crystal	space group	case	measured	functional	remark	result
AsBa2F2SbZn2	#99	uniaxially strained by -1% along [100]	-	hybrid DFT (HSE06)	-	atomic volume 22.9 Å³/atom
beta-Ge3N4	-	pressurized to 10 GPa	-	DFT-PBEsol	-	atomic volume 11.8 Å³/atom
GeSi5Sn4	#119	pressurized to 4 GPa	-	DFT-PBEsol	without LO-TO splitting	highest Γ-point phonon frequency 380 cm^-1
copper zinc tin sulfide Cu2ZnSnS4	#111	-1.2% isotropic strain within the (001) plane	unstrained Cu2ZnSnS4 (I-4): highest zone-centre phonon 352 cm⁻¹ (single crystal, polarised Raman scattering)	PET-OMAD-S (machine-learned potential)	without LO-TO splitting	highest Γ-point phonon frequency 324 cm^-1